Computed values

## AuLaO2S in P21, (001) in-plane biaxial strain of -1.2%
DFT (r2SCAN) results
remark: without LO-TO splitting
top optical phonon: 580 cm-1

## MgCdZn2O4 in P-42m
DFT (PBEsol) results
remark: without LO-TO splitting
top optical phonon: 513 cm-1

## La2MgNZn in P4/mmm
SevenNet-l3i5 (machine-learned potential) results
remark: without LO-TO splitting
top optical phonon: 431 cm-1

## AlAs3Ga3N in Pmm2
DFT (PBEsol) results
remark: without LO-TO splitting
top optical phonon: 434 cm-1

## GaBAs2 in P3m1
DFT (r2SCAN) results
remark: without LO-TO splitting
top optical phonon: 637 cm-1

## Ba3Ti2S6 in I4/mmm, +1% biaxial strain in the (001) plane
MACE-MPA-0 (machine-learned potential) results
remark: without LO-TO splitting
top optical phonon: 323 cm-1

## Zn6S2TeSe3 in P1, -0.75% uniaxial strain along [001]
DFT (PBEsol) results
remark: without LO-TO splitting
top optical phonon: 312 cm-1

## AsMoO6Sr in P312
DFT (r2SCAN) results
remark: without LO-TO splitting
top optical phonon: 740 cm-1

## MoNi2P2 in P-3m1
hybrid DFT (HSE06) results
remark: without LO-TO splitting
top optical phonon: 431 cm-1

## Ta2W5 in I4/mmm
hybrid DFT (HSE06) results
remark: without LO-TO splitting
top optical phonon: 222 cm-1

## copper aluminum disulfide in P-4m2
DFT (r2SCAN) results
remark: without LO-TO splitting
top optical phonon: 458 cm-1
experimental value: CuAlS2 (I-42d): highest zone-centre phonon = 446 cm⁻¹ (single crystal, 300 K, Raman scattering)

## rhombohedral BiFeO3 in R3c, -3% biaxial strain in the (0001) plane, other dimensions held
hybrid DFT (HSE06) results
remark: without LO-TO splitting
top optical phonon: 723 cm-1
experimental value: unstrained BiFeO3 (R3c): highest zone-centre phonon = 598.84 cm⁻¹ (E mode, highest Raman-active mode)

## BaCaS2 in R-3m, +1.6% biaxial strain in the (0001) plane
PET-MAD-S 1.6 (machine-learned potential) results
remark: without LO-TO splitting
top optical phonon: 245 cm-1

## In2N7Sc3Y2 in R3m
PET-OMat-S (machine-learned potential) results
remark: without LO-TO splitting
top optical phonon: 594 cm-1

## scandium oxysulfide in P-3m1, uniaxially strained by -3% along [0001]
DFT (r2SCAN) results
remark: without LO-TO splitting
top optical phonon: 531 cm-1

## magnesium boron nitride in P63/mmc, +1.5% equibiaxial strain in (0001), other strain components zero
rVV10 results
remark: without LO-TO splitting
top optical phonon: 1770 cm-1